Calculated properties

Task: estimate the LDA result for a substitutional Sn impurity at the Nb site (Sn_Nb) (site 1 of 2) in BiNb2TaO10 in #38 (1 in 4) (remark: doubtful: the moment doesn't fit the electron count, so bands are partly filled on this k-mesh).
Answer: net spin moment of the cell 0.898 μB and largest spin moment on one atom 0.171 μB

Q: What does PBEsol give for alpha-cristobalite-like carbon dioxide in #92?
A: The volume is 7.6 Å³/atom.
Experiment gives CO2 (Pa-3) a volume of 14.82 Å³/atom (150 K, diffraction).

Q: What does PW91 give for a neutral O vacancy (next to 1 Co, 2 Fe and 3 Li) in Li3FeCo2O6 in C2/m (36-atom cell)?
A: The density of states within about 0.4 eV of the Fermi level is 0.245 states/eV per atom, the spin polarisation near the Fermi level is -11.69 %, the net spin moment of the cell is 12.91 μB and the largest spin moment on one atom is 3.933 μB.

Q: What does LDA give for a substitutional Sb impurity at the Sn site (Sb_Sn) in SnSi3Ge4 in #156 (1 in 4)?
A: The density of states within about 0.4 eV of the Fermi level is 0.123 states/eV per atom.

Task: estimate the LDA result for CuRh in #187.
Answer: density of states within about 0.4 eV of the Fermi level 1.256 states/eV per atom, spin polarisation near the Fermi level -3.95 % and largest spin moment on one atom 0.100 μB

Q: What does PBE+D3(BJ) give for InAgI4 in #10?
A: The lattice constant a is 6.711 Å, the lattice constant b is 4.237 Å, the lattice constant c is 7.315 Å, the density is 5.830 g/cm³, the mean distance to the nearest neighbour is 2.943 Å and the β of the conventional cell is 90.25 °.

Q: What does SevenNet-l3i5+D3(BJ) (machine-learned potential) give for Mo3WS8 in #6?
A: The shear modulus (Hill average) is 32.37 GPa, the Young's modulus (Hill average) is 83.56 GPa and the Poisson's ratio (Hill average) is 0.291.

Task: estimate the MS2 result for the (11-20) surface of In4AlP4As in R3m (6.2 Å film).
Answer: electron affinity 4.71 eV

Task: estimate the LAK result for Cr2MgSe4 in #227.
Answer: largest spin moment on one atom 3.183 μB

Q: What does PBE+D3(BJ) give for As substituting for S (next to 3 Ta) in MoTaS2Se2 in P3m1 (1 in 8)?
A: The substitution energy is 2.30 eV.

Q: What does WC give for AlScGaIn3N6 in #8 (remark: doubtful: it includes the strain energy of another functional's geometry)?
A: The energy of mixing from In3GaAl2N6 and In3GaSc2N6 in the Cm structure is 0.005 meV/atom.

Q: What does r2SCAN give for a (11-20)-oriented surface of AlB2-type Ga2Ca in #191 (6.5 Å film)?
A: The work function is 4.00 eV.

Task: estimate the revPBE result for B1 indium(III) nitride.
Answer: density of states within about 0.4 eV of the Fermi level 0.018 states/eV per atom

Task: estimate the PBE result for Pb2SnGe8Si3 in #8.
Answer: density 5.437 g/cm³, mean distance to the nearest neighbour 2.509 Å, lattice constant a 13.92 Å, lattice constant b 4.153 Å, lattice constant c 12.74 Å and β of the conventional cell 96.20 °

Task: estimate the PBE+SOC result for a (0001)-oriented surface of 2H-elemental silver (12.1 Å film).
Answer: work function 4.33 eV
Experimentally, Ag (Fm-3m) has a work function of 4.74 eV.

Task: estimate the SCAN result for a (111)-oriented surface of silicon-I (9.4 Å film, hydrogen-capped).
Answer: electron affinity 3.64 eV

Q: What does SevenNet-0 (machine-learned potential) give for the neutral Al vacancy (V_Al) (next to 1 Al and 3 Se) in a sheet of Al2SeS (36-atom cell, from the pure elements)?
A: The defect formation energy is 1.64 eV.

Task: estimate the r2SCAN+D3(BJ)-ATM result for a 2D sheet of δ-gallium(II) selenide (3 layers).
Answer: electron affinity 3.72 eV
Experimentally, GaSe (phase not stated) has an electron affinity of 3.35 eV.

Q: What does B3LYP give for a (100)-oriented surface of orthorhombic lanthanum scandate (5.8 Å film)?
A: The electron affinity is 1.54 eV.

Q: What does PBE+D3(BJ) give for Sn4S7Se in #6?
A: The energy of formation is -0.51 eV/atom.

Q: What does PBEsol give for a (110)-oriented surface of Al2VSc in #47 (6.9 Å film)?
A: The work function is 3.92 eV.

Task: estimate the r2SCAN result for a neutral Li-on-Ga antisite defect (Li_Ga) in GaAuLi2 in #216 (32-atom cell, from the pure elements) (remark: doubtful: it includes the strain energy of another functional's geometry).
Answer: defect formation energy 0.54 eV

Q: What does SevenNet-0 (machine-learned potential) give for cadmium(II) oxide (CdO) in #225?
A: The energy of formation is -1.05 eV/atom.
In the lab, it shows a formation enthalpy of -61.7 kcal/mol (monteponite, 298 K).

Task: estimate the PBE+D3(BJ) result for HfVS4 in #10.
Answer: density of states within about 0.2 eV of the Fermi level 0.460 states/eV per atom, spin polarisation near the Fermi level 87.12 % and largest spin moment on one atom 1.020 μB

Q: What does LDA give for the neutral Si vacancy (V_Si) (site 10 of 13) in Ge3Si13 in #6 (32-atom cell, Si-rich) (remark: doubtful: it includes the strain energy of another functional's geometry)?
A: The defect formation energy is 3.37 eV.

Q: What does PBE give for a (11-20)-oriented surface of CuTa in #166 (9.7 Å film)?
A: The work function is 3.74 eV.

Task: estimate the PBE result for the (010) surface of Li2CoTiO4 in C2/m (7.4 Å film) (remark: doubtful).
Answer: net moment 0.38 μB/atom

Task: estimate the revPBE result for a (11-20)-oriented surface of ZrSiC2 in #186 (6.6 Å film).
Answer: ionization energy 3.12 eV

Task: estimate the PBE result for a (11-20)-oriented surface of CSi3 in #160 (5.1 Å film).
Answer: density of states within about 0.2 eV of the Fermi level 0.385 states/eV per atom

Q: What does MACE-MPA-0 (machine-learned potential) give for a neutral Si-on-Cr antisite defect (Si_Cr) in A15 trichromium silicide (32-atom cell, Si-rich)?
A: The defect formation energy is 0.19 eV.

Q: What does r2SCAN give for a 2D sheet of NbHfSe4 in #10 (1 layer)?
A: The work function is 5.08 eV.

Q: What does PET-OMAD-S (machine-learned potential) give for a neutral C-on-Si antisite defect (C_Si) (site 4 of 4) in MoSi4C5 in #160 (40-atom cell, from the pure elements)?
A: The defect formation energy is 3.22 eV.